According to SevenNet-0 (machine-learned potential), 2H-SiC [P63mc] has a formation enthalpy of -0.28 eV per atom. Experiment gives SiC (3C, F-43m) a formation enthalpy of -66.9 kJ/mol (300 K).
At the GGA-PBEsol level, SrTiNi2P2 [R3m] shows a formation enthalpy of -0.78 eV per atom.
At the SevenNet-l3i5 (machine-learned potential) level, Cd4PbSe5 [C2/m] shows a formation enthalpy of -0.50 eV per atom.
According to PBE+D3(BJ), ZnSn2CdO4 [P4mm] has a formation enthalpy of -1.07 eV per atom.
According to DFT-LDA, K2TiCl6 [Fm-3m] has a formation enthalpy of -2.00 eV per atom. In experiments on it, the formation enthalpy is -1761 kJ/mol (powder, 298.15 K, National Bureau of Standards evaluation of thermochemical measurements).
According to r²SCAN, CaSrAsI [Pmm2] has a formation enthalpy of -1.38 eV per atom.
According to GGA-PBE, SnZrPb2O6 [Pmm2] has a formation enthalpy of -1.94 eV per atom.
At the PET-MAD-S 1.6 (machine-learned potential) level, MoVTiSi6 [P2] shows a formation enthalpy of -0.47 eV per atom.
According to GGA-PBEsol, Sn2Cu3Ni3 [R3m] has a formation enthalpy of -0.07 eV per atom.
At the GGA-PBE level, K2SiO3 [C2/c] shows a formation enthalpy of -2.12 eV per atom. In experiments on K2SiO3 (phase not stated), the formation enthalpy is -1545.1 kJ/mol (298 K).
According to SCAN, ZrSSe [P-3m1] (remark: doubtful: it includes the strain energy of another functional's geometry) has a formation enthalpy of -1.65 eV per atom.
According to GGA-PBEsol, Zn3Au [Pm-3m] has a formation enthalpy of -0.15 eV per atom. As measured, Zn3Au (Pm-3n) has a formation enthalpy of -93.8 kJ/mol (298 K).